Calculated properties

monoclinic Ca2O9Sc5 (C2/m, monoclinic) by DFT (PBE) => enthalpy of formation -3.33 eV per atom
rhombohedral KLi6O6W (R-3m, rhombohedral) by DFT (r2SCAN) => enthalpy of formation -2.11 eV per atom
tetragonal AgCl4Na (I4/mcm, tetragonal) by HSEsol => enthalpy of formation -0.81 eV per atom
tetragonal CrF6Rb2V (I4/mmm, tetragonal) by r2SCAN+U => enthalpy of formation -2.97 eV per atom
orthorhombic Cl3H4NV (Cmcm, orthorhombic) by r2SCAN+rVV10 => enthalpy of formation -1.06 eV per atom
monoclinic OV (C2/m, monoclinic) by DFT (r2SCAN) => enthalpy of formation -2.21 eV per atom [experiment: OV (NaCl type, Fm-3m): formation enthalpy = -2.2376 eV/atom (298.15 K, combustion calorimetry)]
Tl4CuO2I2 (Ibam) by DFT (r2SCAN) => enthalpy of formation -0.68 eV per atom
orthorhombic AuCl3Mg (Pnma, orthorhombic) by DFT (r2SCAN) => enthalpy of formation -1.38 eV per atom
orthorhombic InNi2Sc2 (Cmmm, orthorhombic) by DFT (r2SCAN) => enthalpy of formation -0.54 eV per atom
tetragonal GeTe4Zn2 (I-4, tetragonal) by HSEsol => enthalpy of formation -0.34 eV per atom
monoclinic Li2MgPb5 (C2/m, monoclinic) by DFT (r2SCAN) => enthalpy of formation -0.13 eV per atom
tetragonal CuMn2ScSe4 (P4_2/nmc, tetragonal) by DFT (PBE) => enthalpy of formation -0.78 eV per atom
orthorhombic BeCaF4 (Cmcm, orthorhombic) by DFT (r2SCAN) => enthalpy of formation -3.89 eV per atom
orthorhombic Na2O2Pt (Immm, orthorhombic) by hybrid DFT (HSE06) => enthalpy of formation -1.15 eV per atom
trigonal AgAl3S5 (P3m1, trigonal) by r2SCANh => enthalpy of formation -1.01 eV per atom
Pt2Mo-type VNi2 (Immm) by DFT (r2SCAN) => enthalpy of formation -0.23 eV per atom
cubic CaN2 (Pa-3, cubic) by r2SCAN+rVV10 => enthalpy of formation -0.60 eV per atom
CoMnO(AsO4) (C2/c) by PBE+U => enthalpy of formation -1.62 eV per atom
monoclinic Cr2FeMnP4 (Cc, monoclinic) by DFT (r2SCAN) => enthalpy of formation -0.49 eV per atom
orthorhombic K2PdTe2 (Immm, orthorhombic) by hybrid DFT (HSE06) => enthalpy of formation -0.96 eV per atom
BaTbCuO2(BO3) (P4bm) by DFT (r2SCAN) => enthalpy of formation -2.76 eV per atom
Cs2HgRhF6 (Fm-3m) by DFT (r2SCAN) => enthalpy of formation -2.19 eV per atom
orthorhombic Cl8CrNa5 (Cmmm, orthorhombic) by r2SCAN+U+rVV10 => enthalpy of formation -1.89 eV per atom
rhombohedral Bi2Te3 (R-3m, rhombohedral) by DFT (PBE) => enthalpy of formation -0.24 eV per atom [experiment: formation enthalpy = -79.21 kJ/mol (powder, 298 K, EMF of concentration cells)]
monoclinic GeO6Ti2 (C2, monoclinic) by DFT (r2SCAN) => enthalpy of formation -2.68 eV per atom
orthorhombic B2Cr3Fe (F222, orthorhombic) by DFT (r2SCAN) => enthalpy of formation -0.19 eV per atom
NiAs-type CuSn by rev-vdW-DF2 => enthalpy of formation -0.04 eV per atom
orthorhombic F3HfW (Pmmm, orthorhombic) by DFT (r2SCAN) => enthalpy of formation -1.70 eV per atom
V2MnSb3 (P63/mmc) by DFT (r2SCAN) => enthalpy of formation -0.21 eV per atom
orthorhombic F2LiO2Ta (Cmmm, orthorhombic) by DFT (r2SCAN) => enthalpy of formation -3.17 eV per atom
tetragonal EuGeLi2O4 (I-42m, tetragonal) by DFT (r2SCAN) => enthalpy of formation -2.40 eV per atom
orthorhombic MgSiN2 (Pna21) by DFT (PBE) => enthalpy of formation -1.15 eV per atom